Calculated properties

monoclinic Ag$_{3}$BiSe$_{4}$ in C2/m; GGA-PBEsol; lattice parameter a: 10.95 Å; cell parameter along the b axis: 7.879 Å; c-axis length: 4.118 Å; density: 7.934 g/cm^3; mean NN distance: 2.660 Å; conventional unit cell angle β: 90.47 °
orthorhombic ZrPdSi in Pnma; LDA; atomic volume: 16 A^3/atom
orthorhombic PtNi$_{2}$Cu$_{3}$ in Amm2, [001]–[100] shear strain: +1.12%; EAM (force field); elastic strain energy: 0.202 meV per atom; shear stress component: 0.500 GPa
Ru2RhCo4Ni in P4/mmm; rVV10 (remark: doubtful); heat of formation: 0.1 eV/atom
Sc2FeAg in P4/mmm; SevenNet-0 (machine-learned potential) (remark: without LO-TO splitting); highest-frequency Γ mode without LO–TO splitting: 250 1/cm
orthorhombic Rh$_{2}$Co$_{3}$ in Fmmm, under an applied pressure of 5 GPa; r²SCAN; density of electronic states g(E) within roughly 0.2 eV on either side of the Fermi level: 1.093 states/eV per atom; spin polarization near the Fermi level: -49.37 %; largest on-site spin moment: 2.045 μ_B
monoclinic MgHgZn$_{2}$TeSe$_{3}$ in Cc; HSE12s (remark: doubtful: it includes the strain energy of another functional's geometry); total energy with respect to the Cm configuration with 67% unlike-atom pairs: -1.425 meV per atom
pyrite-type SiO2 in Pa-3; r²SCAN; density: 4.545 g/cm^3; mean NN distance: 1.816 Å; lattice parameter a: 4.445 Å; average distance from the Si site to its 6 nearest neighbors: 1.816 Å; vs experimental value: SiO2 (hexagonal): density 2.65 g/cm³ (298 K)
orthorhombic Mg$_{3}$P$_{2}$O$_{8}$ in Cmce; HSE; calculated band gap: 7.1 eV
trigonal Cd$_{4}$Zn$_{4}$Se$_{7}$Te in P3m1; Stillinger-Weber (force field); atomic volume: 26 A^3/atom
monoclinic SrNi$_{2}$In$_{2}$ in C2/m; GGA-PBEsol; lattice parameter a: 10.58 Å; cell parameter along the b axis: 4.077 Å; c-axis length: 4.970 Å; density: 6.958 g/cm^3; mean NN distance: 2.612 Å; conventional unit cell angle β: 104.6 °
tetragonal Pb$_{2}$NbO$_{4}$ in I4/mmm; LAK; atomic volume: 16 A^3/atom
tetragonal CoNb$_{2}$O$_{6}$ in P4$_{2}$/mnm; LDA+U; magnetization M: 0.3 Bohr magnetons per atom
monoclinic C$_{5}$H$_{4}$N$_{2}$Se$_{2}$ in P2$_{1}$/m, under biaxial strain of -1% in the (010) plane; r2SCAN+D3(BJ); lattice parameter a: 6.740 Å; cell parameter along the b axis: 5.655 Å; c-axis length: 8.119 Å; density: 2.751 g/cm^3; mean NN distance: 1.258 Å; shortest bond length from H to its first coordination sphere: 1.027 Å
Ca5O4Se in C2/m; SevenNet-l3i5 (machine-learned potential) (remark: without LO-TO splitting); highest-frequency Γ mode without LO–TO splitting: 436 1/cm
triclinic SbPbF$_{7}$ in P$\bar{1}$, under an applied pressure of 1 GPa; optB88-vdW; calculated smallest valence-to-conduction band gap at the same k-point: 3.884 eV
monoclinic Si$_{2}$H$_{2}$Cl$_{4}$ in P2$_{1}$/c; r2SCAN+rVV10; atomic volume: 23 A^3/atom
trigonal Hf$_{2}$SeS in P$\bar{3}$m1; GGA-PBEsol; density of electronic states g(E) within roughly 0.4 eV on either side of the Fermi level: 0.329 states/eV per atom
La₂PdZnSb₂O₂ in P-4m2, #115; r²SCAN; heat of formation: -2.0 eV/atom
cubic Pd$_{7}$Cd in Fm$\bar{3}$m; PET-MAD-S 1.6 (machine-learned potential); heat of formation: -0.2 eV/atom
epsilon-InSe in P$\bar{6}$m2, +3.6% axial strain along [11$\bar{2}$0] at fixed cross-section; mBEEF; calculated smallest valence-to-conduction band gap at the same k-point: 0.691 eV; vs experimental value: unstrained InSe (P-6m2): band gap 1.31 eV (4 K, near-band-edge photoluminescence peak)
monoclinic K$_{2}$BiSbO$_{4}$ in C2; LDA; hole effective mass (harmonic mean over directions): 1.558 m_e
rhombohedral AcCd$_{2}$BiO$_{6}$ in R3; MGGAC; CBM effective mass: 0.30 m_e
Hf2VS6 in R-3, +1.5% biaxial strain in the (0001) plane; PBEsol+DMFT; maximum long-time d-shell magnetic moment in the paramagnetic phase: 1.101 μ_B; instantaneous d-shell moment (maximum over sites): 1.918 μ_B; quasi-particle mass in units of the bare band mass: 2.029